{"formula": "FePtNi6", "sg": "P4/mmm", "xc": "r2SCAN", "magnetization M [μ_B/atom]": 0.96}
{"formula": "Sb2SeS2", "case": "sheet", "xc": "PBEsol", "theoretical band gap Eg [eV]": 1.71}
{"formula": "V2Ti2CN", "sg": "Pm", "xc": "MACE-MPA-0 (machine-learned potential)", "formation enthalpy [eV atom⁻¹]": -0.88}
{"formula": "WPO4", "sg": "I41/a", "xc": "PBEsol", "formation enthalpy [eV atom⁻¹]": -1.41}
{"formula": "CuAu-ordered In0.5Ga0.5P", "sg": "P-4m2", "case": "+2% isotropic strain within the (001) plane", "xc": "GW (G0W0@PBE)", "theoretical minimum direct band gap [eV]": 1.186, "expt.": "unstrained In0.5Ga0.5P (alloy, F-43m): band gap = 1.9 eV (298 K, direct, random alloy (disordered Ga/In))"}
{"formula": "Ba2MnVO6", "sg": "P4/mmm", "xc": "PBEsol", "lowest optical phonon frequency at Γ (imaginary shown as negative) [1/cm]": -177.6}
{"formula": "YSc6AlN8", "sg": "C2/m", "case": "+1.6% uniaxial deformation along [001], cell otherwise fixed", "xc": "PBE", "average distance from each atom to its closest neighbor [Å]": 2.207, "minimum first-shell coordination distance d_min of Sc [Å]": 2.202, "d_max from Sc to its first coordination shell [Å]": 2.357}
{"formula": "AlBN2", "sg": "P3m1", "case": "-2.4% isotropic strain within the (0001) plane", "xc": "PBEsol", "V/N [Å³/atom]": 7.9}
{"formula": "ordered AlP0.25As0.75", "sg": "R3m", "case": "+3% isotropic strain within the (0001) plane", "xc": "AM05", "V/N [Å³/atom]": 23.4}
{"formula": "PbSi2Ge3", "sg": "P3m1", "case": "on the lattice of SnSi2Ge3", "xc": "PBEsol", "mean density of states in a window of roughly ±0.2 eV centred on EF [states/eV per atom]": 0.164}
{"formula": "GaAl2P3", "sg": "Imm2", "xc": "PBE", "remark": "doubtful: it includes the strain energy of another functional's geometry", "formation enthalpy [eV atom⁻¹]": -0.55}
{"formula": "ordered Sn0.2Si0.8C", "sg": "I-4m2", "case": "under +1.8% shear between [100] and [001]", "xc": "HSE06", "theoretical band gap Eg [eV]": 1.92}
{"formula": "ordered Nb0.5Ta0.5Co", "sg": "P4/mmm", "xc": "SevenNet-0 (machine-learned potential)", "VRH shear modulus G [GPa]": 18.99, "isotropic Young's modulus in the Voigt–Reuss–Hill (VRH) scheme [GPa]": 54.96, "C11 [GPa]": 200.2, "C12 [GPa]": 158.7, "C13 [GPa]": 155.8, "C33 [GPa]": 217.2}
{"formula": "delafossite copper scandium oxide", "sg": "R-3m", "xc": "r2SCAN", "theoretical band gap Eg [eV]": 2.47, "expt.": "optical gap = 3.88 eV (3-layer polytype, powder, UV-vis absorption spectra)"}
{"formula": "cubic cadmium fluoride", "xc": "GW (G0W0@PBE)", "theoretical minimum direct band gap [eV]": 6.497, "expt.": "smallest direct gap = 8.4 eV"}
{"formula": "In3Ga5Se6S2", "sg": "P3m1", "case": "+1% biaxial strain in the (0001) plane", "xc": "HSE06@PBE", "theoretical minimum direct band gap [eV]": 1.274}
{"formula": "WSTe", "case": "two-dimensional (2D) nanosheet", "xc": "HSE06", "remark": "doubtful", "electron affinity [eV]": 2.85}
{"formula": "BaHgSe2", "sg": "R-3m", "xc": "SevenNet-l3i5 (machine-learned potential)", "VRH shear modulus G [GPa]": 1.70, "isotropic Young's modulus in the Voigt–Reuss–Hill (VRH) scheme [GPa]": 4.95, "C11 [GPa]": 17.71, "C12 [GPa]": 15.27, "C13 [GPa]": 21.07, "C33 [GPa]": 49.33}
{"formula": "MnPS3 (manganese phosphorus trisulfide)", "sg": "C2/m", "case": "uniaxial strain ∥ [010]: +0.75%", "xc": "rev-vdW-DF2", "highest spin moment of any atom [μ_B]": 4.160, "E_strain [meV/atom]": 0.269, "uniaxial stress σ (positive in tension) [GPa]": 0.653, "expt.": "unstrained MnPS3 (monoclinic layered, antiferromagnetic, C2/m): ordered moment = 4.43 μB (for Mn, neutron powder diffraction)"}
{"formula": "TlBiS2 (thallium bismuth sulfide)", "sg": "R-3m", "case": "uniaxial strain ∥ [11-20]: -3.6%", "xc": "r2SCAN", "E_strain [meV/atom]": 6.802, "uniaxial stress σ (positive in tension) [GPa]": -2.203}
{"formula": "ordered TiSi0.5Ge0.5", "sg": "Pmmm", "case": "+3% (001) biaxial strain, out-of-plane dimension fixed", "xc": "PBE", "mean density of states in a window of roughly ±0.2 eV centred on EF [states/eV per atom]": 0.625, "⟨vF⟩ [10⁵ m/s]": 3.577, "E_strain [meV/atom]": 25.89, "direction-averaged in-plane stress σip (positive for tension) [GPa]": 8.349}
{"formula": "Al3PAsSb", "sg": "P3m1", "xc": "PBEsol", "V/N [Å³/atom]": 24.1}
{"formula": "SiC (silicon carbide)", "sg": "R3m", "case": "pressure: 9 GPa", "xc": "PBEsol", "(V − V0)/V0 [%]": -4.921}
{"formula": "AgGaTe2", "sg": "I-42d", "xc": "PBEsol", "C33 [GPa]": 61.93, "C44 [GPa]": 24.63, "Hill-averaged Poisson ratio": 0.335, "longitudinal wave speed cL in a polycrystal [km s⁻¹]": 3.492, "polycrystalline shear wave velocity [km s⁻¹]": 1.741, "Debye temperature from elastic wave velocities [K]": 187.5, "expt.": "longitudinal speed of sound = 2.99 km/s, Debye temperature = 212 K (chalcopyrite)"}
{"formula": "Cs2KInI6", "sg": "Fm-3m", "case": "+1.2% isotropic strain within the (001) plane", "xc": "r2SCAN", "V/N [Å³/atom]": 49.8}
{"formula": "W2NbCrN4", "sg": "P3m1", "case": "-2% biaxial strain in the (0001) plane", "xc": "PBEsol", "mean density of states in a window of roughly ±0.4 eV centred on EF [states/eV per atom]": 0.444, "E_strain [meV/atom]": 19.13, "direction-averaged in-plane stress σip (positive for tension) [GPa]": -16.52}
{"formula": "IrPdNi2Si4", "sg": "Pm", "xc": "PBEsol", "V/N [Å³/atom]": 13.1}
{"formula": "NbWS4", "case": "two-dimensional (2D) nanosheet, +2% in-plane biaxial strain", "xc": "rSCAN", "WF [eV]": 6.16}
{"formula": "ordered Li2Zr0.5Ti0.5SiO5", "sg": "P4mm", "case": "+1.2% isotropic strain within the (001) plane", "xc": "PW91+U", "harmonic mean of the directional hole effective masses [mₑ]": 1.538}
{"formula": "Pb2CaMoO6", "sg": "Fm-3m", "xc": "r2SCAN", "electron effective mass [mₑ]": 0.74}
{"formula": "spinel CdCr2S4", "sg": "Fd-3m", "case": "no spin", "xc": "r2SCAN", "theoretical band gap Eg [eV]": 0.00, "expt.": "CdCr2S4 (spinel, Fd-3m): optical gap = 1.57 eV (optical measurements)"}
{"formula": "ordered In0.625Ga0.375Te", "sg": "C2", "case": "+1.6% (100) biaxial strain, out-of-plane dimension fixed", "xc": "PBEsol", "E_strain [meV/atom]": 2.413, "direction-averaged in-plane stress σip (positive for tension) [GPa]": 0.959}